{"compound": "CsH2PO3S", "space_group": "Cm", "method": "DFT (PBEsol)", "bulk modulus [GPa]": 24}
{"compound": "Hf4Sb3AsBi4", "space_group": "I4mm", "method": "PET-OMat-S (machine-learned potential)", "bulk modulus [GPa]": 82}
{"compound": "Nb2Ni", "space_group": "P63/mmc", "method": "DFT (PBEsol)", "bulk modulus [GPa]": 196}
{"compound": "Bi3SbO2Se4", "space_group": "Cm", "method": "DFT (PBEsol)", "bulk modulus [GPa]": 45}
{"compound": "Cd5S4Se", "space_group": "Cm", "method": "DFT (PBEsol)", "bulk modulus [GPa]": 59}
{"compound": "HfTiPd2Cu2Al2", "space_group": "P-4m2", "method": "PET-MAD-S 1.6 (machine-learned potential)", "bulk modulus [GPa]": 146}
{"compound": "MgCd2WN4", "space_group": "I-42m", "method": "PET-MAD-S 1.6 (machine-learned potential)", "bulk modulus [GPa]": 120}
{"compound": "Ir2In2B", "space_group": "Immm", "method": "PET-MAD-S 1.6 (machine-learned potential)", "bulk modulus [GPa]": 165}
{"compound": "Al5P4As", "space_group": "Imm2", "method": "PET-OMAD-S (machine-learned potential)", "bulk modulus [GPa]": 79}
{"compound": "Ga3PAs2", "space_group": "Imm2", "method": "DFT (PBEsol)", "bulk modulus [GPa]": 74}
{"compound": "3R-CuGaO2", "experiment": "bulk modulus = 202 GPa (delafossite, powder)", "method": "DFT (r2SCAN)", "bulk modulus [GPa]": 174}
{"compound": "Ca3MgO", "space_group": "Pm-3m", "method": "DFT (PBEsol)", "bulk modulus [GPa]": 44}
{"compound": "In5P4As", "space_group": "Imm2", "method": "DFT (r2SCAN)", "bulk modulus [GPa]": 66}
{"compound": "CuAgTe4O10", "space_group": "P-1", "method": "rVV10", "bulk modulus [GPa]": 45}
{"compound": "Ca2Ge3O8", "space_group": "C2/m", "method": "rigid-ion Morse (force field)", "bulk modulus [GPa]": 149}
{"compound": "Ba2SnPb3O6", "space_group": "P1", "method": "MACE-MPA-0 (machine-learned potential)", "bulk modulus [GPa]": 29}
{"compound": "CaCdV2O7", "space_group": "C2", "method": "DFT (PBEsol)", "bulk modulus [GPa]": 84}
{"compound": "Cs2La2ZnCdSe6", "space_group": "Amm2", "method": "PET-OMat-S+D3(BJ) (machine-learned potential)", "bulk modulus [GPa]": 22}
{"compound": "NbSi3C4", "space_group": "Cm", "method": "MACE-MPA-0 (machine-learned potential)", "bulk modulus [GPa]": 187}
{"compound": "MgCd2F6", "space_group": "P-31m", "method": "DFT (PBEsol)", "bulk modulus [GPa]": 85}
{"compound": "ZrZn5", "space_group": "Cmmm", "method": "DFT (PBEsol)", "bulk modulus [GPa]": 104}
{"compound": "HfZr2BC", "space_group": "C2/c", "method": "PET-OMAD-S (machine-learned potential)", "bulk modulus [GPa]": 127}
{"compound": "Ir2GeSb", "space_group": "Pmc21", "method": "PET-OMAD-S (machine-learned potential)", "bulk modulus [GPa]": 165}
{"compound": "Ga4BAs4Sb", "space_group": "R3m", "method": "DFT (PBEsol)", "bulk modulus [GPa]": 70}